First-principles data

As measured, Fe2B (I4/mcm) has a volume of 9.24 Å³/atom (diffraction).
Q: What does optB88-vdW give for CuAl2-type diiron boride?
A: The mean atomic volume is 9.0 A^3/atom.

Task: estimate the r2SCAN result for WOCl4 (space group I4).
Answer: maximum phonon frequency at Γ with the non-analytical term correction 922 cm^-1

When Cr23C6 (Fm-3m) is measured, the band gap is 0 eV (metallic, no gap).
Q: What does HSE06+D3 give for Cr23C6 (space group Fm-3m)?
A: The computed band gap is 0.00 eV.

Experimentally, NbBr5 (phase not stated) has a band gap of 2.0 eV.
Task: estimate the B3LYP result for NbBr5 (niobium pentabromide) (space group P-1) (on the r2SCAN+rVV10 structure) (remark: it relaxed far from the starting structure).
Answer: computed band gap 2.77 eV

Experimentally, Sb (R-3m) has a bulk modulus of 41.1 GPa (298 K).
Task: estimate the r2SCAN, Reuss's bound, as under hydrostatic pressure result for rhombohedral antimony.
Answer: bulk modulus K 29 GPa

Experiment gives EuTe (Fm-3m) a = 6.598 Å.
Q: What does PBEsol give for rock-salt europium telluride?
A: The cell parameter a is 6.375 Å.

Experimentally, Ca3Fe2O12Si3 (Ia-3d) has a shear modulus of 90 GPa (andradite, garnet, single crystal, 298 K, 96 mol% andradite), a C11 of 289 GPa (andradite, garnet, single crystal, 298 K, 96 mol% andradite) and a C12 of 92 GPa (andradite, garnet, single crystal, 298 K, 96 mol% andradite).
Task: estimate the rVV10 result for andradite (Ca3Fe2O12Si3).
Answer: isotropic modulus of rigidity 77.0 GPa, orientation-averaged Young's modulus 195 GPa, ν_iso 0.269, single-crystal elastic constant C11 253 GPa, single-crystal elastic constant C12 85.3 GPa and single-crystal elastic constant C13 85.3 GPa

Experiment gives BaHo2CuO5 (Pnma) a volume of 13.67 Å³/atom (diffraction).
Q: What does r2SCANh give for barium holmium copper oxide (BaHo2CuO5) (space group Pnma)?
A: The mean atomic volume is 13.4 A^3/atom.